Computed values

PBEsol predicts that rhombohedral SrCd$_4$S$_5$ (R$\bar{3}$m, No. 166) (at 3 GPa) has a cell volume per atom of 20.2 Å3/atom. PBEsol predicts that orthorhombic TiAl$_2$ (Cmmm, No. 65) has a lattice parameter along the a axis of 3.902 Å, a b-axis lattice constant of 12.05 Å, a lattice parameter c of 3.971 Å, a density of 3.621 g/cm^3, an average nearest-neighbor distance ⟨d$_{NN}$⟩ of 2.711 Å and a shortest bond length from Ti to its first coordination sphere of 2.712 Å. In experiments on TiAl2 (Cmmm), a = 3.959, b = 12.094, c = 4.032 Å (diffraction, on the paper's own axes). In experiments on TiAl2 (I41/amd), the density is 3.512 g/cm³ (X-ray density). PBEsol gives Ga2Al2AsSb3 (Pm) (on the lattice of Ga2Al2PSb3) a theoretical band-gap energy of 0.00 eV. SevenNet-0 (machine-learned potential) gives cubic CoNi$_3$Si$_8$ (Pm$\bar{3}$m, No. 221) (ε$_{biax}$ = +1% in the (001) plane, all other strains zero) an E$_{strain}$ of 2.504 meV atom⁻¹ and a mean in-plane stress (negative in compression) of 2.986 GPa. GFN1-xTB (tight binding) predicts that Ti (P6/mmm) (-0.8% biaxial strain in the (11-20) plane) has a cell volume per atom of 18.0 Å3/atom. As measured, unstrained Ti (P63/mmc) has a volume of 17.66 Å³/atom (diffraction). optB88-vdW predicts that rhombohedral PbZnSiS$_4$ (R3m, No. 160) (at 3 GPa) has a DOS within ~0.2 eV of E$_F$ of 0.311 states/eV per atom. PET-OMAD-S (machine-learned potential) gives monoclinic ordered AlP$_{0.875}$As$_{0.125}$ (Cm, No. 8) ((010) in-plane biaxial strain of +2%) an E$_{strain}$ of 7.510 meV atom⁻¹ and a mean in-plane stress (negative in compression) of 2.808 GPa. CHGNet 0.3.0 (machine-learned potential) predicts that B2 TiPt (Pm$\bar{3}$m, No. 221) (at 6 GPa) (remark: without LO-TO splitting) has a maximum zone-center phonon frequency (no LO-TO splitting) of 78 1/cm.